{"compound": "K2Be2AsBi", "space_group": "P-6m2", "method": "DFT (PBEsol)", "D_calc [g/cm³]": 4.105, "mean nearest-neighbour (NN) spacing [angstrom]": 2.736, "a [angstrom]": 4.103, "unit-cell edge length c [angstrom]": 10.54, "average Bi-site bond length (3 nearest neighbors) [angstrom]": 2.369}
{"compound": "SnHfS4", "space_group": "Pmmn", "method": "DFT (PBEsol)", "D_calc [g/cm³]": 4.987, "mean nearest-neighbour (NN) spacing [angstrom]": 2.466, "a [angstrom]": 3.636, "unit cell dimension b [angstrom]": 4.941, "unit-cell edge length c [angstrom]": 15.77, "average Sn-site bond length (4 nearest neighbors) [angstrom]": 2.507}
{"compound": "TaZrSr2O6", "space_group": "P4/mmm", "method": "r2SCAN meta-GGA", "D_calc [g/cm³]": 6.574, "mean nearest-neighbour (NN) spacing [angstrom]": 2.193, "a [angstrom]": 5.791, "unit-cell edge length c [angstrom]": 4.093, "average Sr-site bond length (12 nearest neighbors) [angstrom]": 2.895}
{"compound": "Nb6PtPd", "space_group": "P4/mmm", "method": "DFT (PBE)", "D_calc [g/cm³]": 10.31, "mean nearest-neighbour (NN) spacing [angstrom]": 2.825, "a [angstrom]": 4.496, "unit-cell edge length c [angstrom]": 6.846, "average Nb-site bond length (12 nearest neighbors) [angstrom]": 2.943}
{"compound": "Fe4STe3", "space_group": "P4mm", "method": "PBE+D3(BJ)", "D_calc [g/cm³]": 6.831, "mean nearest-neighbour (NN) spacing [angstrom]": 2.395, "a [angstrom]": 3.615, "unit-cell edge length c [angstrom]": 11.87, "shortest Fe–X distance (X any atom) [angstrom]": 2.147}
{"compound": "MnCrTe2", "space_group": "P-3m1", "method": "DFT (PBEsol)", "D_calc [g/cm³]": 7.214, "mean nearest-neighbour (NN) spacing [angstrom]": 2.756, "a [angstrom]": 4.079, "unit-cell edge length c [angstrom]": 5.786, "average Mn-site bond length (8 nearest neighbors) [angstrom]": 2.808}
{"compound": "AgCuCl2", "space_group": "P4/mmm", "method": "DFT (PBEsol)", "D_calc [g/cm³]": 5.527, "mean nearest-neighbour (NN) spacing [angstrom]": 2.629, "a [angstrom]": 3.721, "unit-cell edge length c [angstrom]": 5.259, "average Cu-site bond length (6 nearest neighbors) [angstrom]": 2.630}
{"compound": "Sn2RbAsBr2", "space_group": "P-6m2", "method": "DFT (PBEsol)", "D_calc [g/cm³]": 4.959, "mean nearest-neighbour (NN) spacing [angstrom]": 3.112, "a [angstrom]": 4.204, "unit-cell edge length c [angstrom]": 12.20, "average Sn-site bond length (7 nearest neighbors) [angstrom]": 3.136}
{"compound": "Si3Ge3N8", "space_group": "C2", "method": "r2SCAN meta-GGA", "D_calc [g/cm³]": 4.727, "mean nearest-neighbour (NN) spacing [angstrom]": 1.760, "a [angstrom]": 9.355, "unit cell dimension b [angstrom]": 6.633, "unit-cell edge length c [angstrom]": 6.572, "β (conventional cell) [°]": 134.5}
{"compound": "TaNbS5", "space_group": "I4mm", "method": "DFT (PBEsol)", "D_calc [g/cm³]": 3.069, "mean nearest-neighbour (NN) spacing [angstrom]": 2.310, "a [angstrom]": 6.433, "unit-cell edge length c [angstrom]": 11.35, "average S-site bond length (2 nearest neighbors) [angstrom]": 2.329}
{"compound": "rock-salt caesium chloride", "system": "-1% biaxial strain in the (001) plane", "method": "DFT (PBEsol)", "D_calc [g/cm³]": 3.462, "mean nearest-neighbour (NN) spacing [angstrom]": 3.416, "d_min(Cs–first shell) [angstrom]": 3.416, "longest center-to-vertex distance in the Cs coordination polyhedron [angstrom]": 3.460, "out-of-plane strain ε⊥ for the (001) orientation [%]": 0.297, "observed": "unstrained CsCl (halite type, Fm-3m): density 3.23 g/cm³ (high-temperature phase)"}
{"compound": "Cd2Li4CS2", "space_group": "P4/mmm", "method": "DFT (PBE)", "D_calc [g/cm³]": 3.826, "mean nearest-neighbour (NN) spacing [angstrom]": 2.329, "a [angstrom]": 4.510, "unit-cell edge length c [angstrom]": 7.015, "average Li-site bond length (5 nearest neighbors) [angstrom]": 2.496}
{"compound": "In2Zr3Na3C2", "space_group": "P-4m2", "method": "r2SCAN meta-GGA", "D_calc [g/cm³]": 4.975, "mean nearest-neighbour (NN) spacing [angstrom]": 2.475, "a [angstrom]": 4.525, "unit-cell edge length c [angstrom]": 9.718, "average Na-site bond length (2 nearest neighbors) [angstrom]": 2.436}
{"compound": "ZrSn2Se6", "space_group": "C2/m", "method": "rev-vdW-DF2", "D_calc [g/cm³]": 5.677, "mean nearest-neighbour (NN) spacing [angstrom]": 2.717, "a [angstrom]": 14.12, "unit cell dimension b [angstrom]": 3.827, "unit-cell edge length c [angstrom]": 8.909, "β (conventional cell) [°]": 102.9}
{"compound": "indium gallium zinc oxide", "space_group": "R3m", "method": "DFT (PBEsol)", "D_calc [g/cm³]": 6.357, "mean nearest-neighbour (NN) spacing [angstrom]": 1.985, "a [angstrom]": 3.318, "unit-cell edge length c [angstrom]": 25.80, "shortest Ga–X distance (X any atom) [angstrom]": 1.916, "observed": "InGaZnO4 (amorphous): density 5.9 g/cm³ (film, X-ray reflectivity)"}
{"compound": "Ru3PdSiGe3", "space_group": "Pm", "method": "DFT (PBEsol)", "D_calc [g/cm³]": 9.409, "mean nearest-neighbour (NN) spacing [angstrom]": 2.451, "a [angstrom]": 5.837, "unit cell dimension b [angstrom]": 3.068, "unit-cell edge length c [angstrom]": 6.461, "β (conventional cell) [°]": 90.70}
{"compound": "B2 nickel monoaluminide", "space_group": "Pm-3m", "system": "+1.6% biaxial strain in the (110) plane", "method": "DFT (PBEsol)", "D_calc [g/cm³]": 5.939, "mean nearest-neighbour (NN) spacing [angstrom]": 2.475, "d_min(Al–first shell) [angstrom]": 2.475, "longest center-to-vertex distance in the Al coordination polyhedron [angstrom]": 2.519, "out-of-plane strain ε⊥ for the (110) orientation [%]": -1.084, "observed": "unstrained NiAl (B2, Pm-3m): density 5.9 g/cm³"}
{"compound": "hexagonal tungsten silicide", "method": "DFT (PBEsol)", "D_calc [g/cm³]": 9.945, "mean nearest-neighbour (NN) spacing [angstrom]": 2.564, "a [angstrom]": 4.583, "unit-cell edge length c [angstrom]": 6.611, "average W-site bond length (10 nearest neighbors) [angstrom]": 2.618, "observed": "density 10.12 g/cm³ (CrSi2 type (C40), X-ray density), a = 4.614, c = 6.414 Å (hexagonal)"}
{"compound": "Be3In", "space_group": "P-6m2", "method": "DFT (PBEsol)", "D_calc [g/cm³]": 4.448, "mean nearest-neighbour (NN) spacing [angstrom]": 2.380, "a [angstrom]": 2.833, "unit-cell edge length c [angstrom]": 7.617, "average In-site bond length (12 nearest neighbors) [angstrom]": 2.821}
{"compound": "palladium monoselenide", "space_group": "P6_3mc", "method": "r2SCAN meta-GGA", "D_calc [g/cm³]": 7.006, "mean nearest-neighbour (NN) spacing [angstrom]": 2.444, "a [angstrom]": 3.740, "unit-cell edge length c [angstrom]": 7.257, "shortest Pd–X distance (X any atom) [angstrom]": 2.444, "observed": "PdSe (P42/m): density 7.8 g/cm³"}
{"compound": "Nb3Si", "space_group": "Pm-3m", "method": "DFT (PBE)", "D_calc [g/cm³]": 7.587, "mean nearest-neighbour (NN) spacing [angstrom]": 2.874, "a [angstrom]": 4.065, "average Nb-site bond length (12 nearest neighbors) [angstrom]": 2.874, "observed": "a = 4.211 Å (cubic, Cu3Au type); Nb3Si (hexagonal): density 7.8 g/cm³"}
{"compound": "InAlN2", "space_group": "P3m1", "method": "DFT (PBE)", "D_calc [g/cm³]": 5.318, "mean nearest-neighbour (NN) spacing [angstrom]": 1.967, "a [angstrom]": 3.336, "unit-cell edge length c [angstrom]": 5.500, "average Al-site bond length (4 nearest neighbors) [angstrom]": 1.971}
{"compound": "ZnAgF3", "space_group": "Pnma", "method": "r2SCAN meta-GGA", "D_calc [g/cm³]": 6.147, "mean nearest-neighbour (NN) spacing [angstrom]": 2.107, "a [angstrom]": 5.620, "unit-cell edge length c [angstrom]": 5.594, "average Ag-site bond length (8 nearest neighbors) [angstrom]": 2.603}
{"compound": "SnSiO4", "space_group": "C222_1", "method": "DFT (PBE)", "D_calc [g/cm³]": 3.352, "mean nearest-neighbour (NN) spacing [angstrom]": 1.700, "a [angstrom]": 7.425, "unit cell dimension b [angstrom]": 7.431, "unit-cell edge length c [angstrom]": 7.570, "average Sn-site bond length (4 nearest neighbors) [angstrom]": 1.952}
{"compound": "Ga3InTe4", "space_group": "P3m1", "method": "PBE+D3(BJ)", "D_calc [g/cm³]": 5.564, "mean nearest-neighbour (NN) spacing [angstrom]": 2.627, "a [angstrom]": 4.124, "unit-cell edge length c [angstrom]": 16.90, "average Te-site bond length (3 nearest neighbors) [angstrom]": 2.724}
{"compound": "Mo3Zr3C2N4", "space_group": "P3m1", "method": "r2SCAN meta-GGA", "D_calc [g/cm³]": 7.756, "mean nearest-neighbour (NN) spacing [angstrom]": 2.236, "a [angstrom]": 3.043}
{"compound": "ScBN2", "space_group": "P3m1", "method": "DFT (PBE)", "D_calc [g/cm³]": 3.451, "mean nearest-neighbour (NN) spacing [angstrom]": 1.731, "a [angstrom]": 3.023, "unit-cell edge length c [angstrom]": 10.19, "average Sc-site bond length (4 nearest neighbors) [angstrom]": 2.018}
{"compound": "Ba2RuTaO6", "space_group": "Fm-3m", "system": "+2% uniaxial strain along [001]", "method": "DFT (PBEsol)", "D_calc [g/cm³]": 8.221, "mean nearest-neighbour (NN) spacing [angstrom]": 2.166, "d_min(Ru–first shell) [angstrom]": 2.022, "longest center-to-vertex distance in the Ru coordination polyhedron [angstrom]": 2.081, "average Poisson strain [%]": -0.446}
{"compound": "AlGaAs2", "space_group": "P3m1", "system": "P3m1 order with 33% unlike pairs", "method": "DFT (PBEsol)", "D_calc [g/cm³]": 4.488, "mean nearest-neighbour (NN) spacing [angstrom]": 2.453, "a [angstrom]": 3.999, "unit-cell edge length c [angstrom]": 19.76}
{"compound": "Ga2NP", "space_group": "R3m", "method": "DFT (PBE)", "D_calc [g/cm³]": 4.737, "mean nearest-neighbour (NN) spacing [angstrom]": 2.089, "a [angstrom]": 3.562, "unit-cell edge length c [angstrom]": 17.66, "average first-shell bond length around the Ga site [angstrom]": 2.093}
{"compound": "Ti2LaCsTe6", "space_group": "P-6m2", "method": "DFT (PBEsol)", "D_calc [g/cm³]": 6.378, "mean nearest-neighbour (NN) spacing [angstrom]": 2.926, "a [angstrom]": 7.476, "unit-cell edge length c [angstrom]": 6.096, "average Te-site bond length (2 nearest neighbors) [angstrom]": 2.747}
{"compound": "Fe2Sc", "space_group": "Fd-3m", "method": "DFT (PBEsol)", "D_calc [g/cm³]": 6.444, "mean nearest-neighbour (NN) spacing [angstrom]": 2.565, "a [angstrom]": 6.861, "average Sc-site bond length (16 nearest neighbors) [angstrom]": 2.876, "observed": "a = 7.039 Å (diffraction)"}